First-principles data

Q: What does DFT (PBEsol) give for SnSi2O6 (space group C2, #5) (uniaxial [100] strain of +3%) (remark: without LO-TO splitting)?
A: The maximum zone-center phonon frequency (no LO-TO splitting) is 1049 cm-1.

Task: estimate the PBE+D3(BJ) result for ordered In0.5Ga0.5S (space group R3m, #160) (at the lattice parameters of InGaSe2) (remark: without LO-TO splitting).
Answer: maximum zone-center phonon frequency (no LO-TO splitting) 294 cm-1

Q: What does CHGNet 0.3.0 (machine-learned potential) give for VGaCa2O6 (space group P2_1/c, #14) (remark: without LO-TO splitting)?
A: The maximum zone-center phonon frequency (no LO-TO splitting) is 796 cm-1.

Task: estimate the MACE-MPA-0 (machine-learned potential) result for InGaSb2 (space group P3m1) (remark: without LO-TO splitting).
Answer: maximum zone-center phonon frequency (no LO-TO splitting) 194 cm-1

Task: estimate the DFT-LDA result for gallium nitride (space group P-6m2, #187) (remark: without LO-TO splitting).
Answer: maximum zone-center phonon frequency (no LO-TO splitting) 743 cm-1
In experiments on GaN (F-43m), the highest zone-centre phonon is 552 cm⁻¹.

Task: estimate the SevenNet-0 (machine-learned potential) result for ordered Hf0.5Ti0.5Si2 (space group Amm2, #38) (remark: without LO-TO splitting).
Answer: maximum zone-center phonon frequency (no LO-TO splitting) 359 cm-1

Task: estimate the DFT (PBEsol) result for Ni2Na (space group Fd-3m, #227) (remark: without LO-TO splitting).
Answer: maximum zone-center phonon frequency (no LO-TO splitting) 300 cm-1

Task: estimate the r2SCAN meta-GGA result for Mg3BiPAs2 (space group P-6m2) (remark: without LO-TO splitting).
Answer: maximum zone-center phonon frequency (no LO-TO splitting) 427 cm-1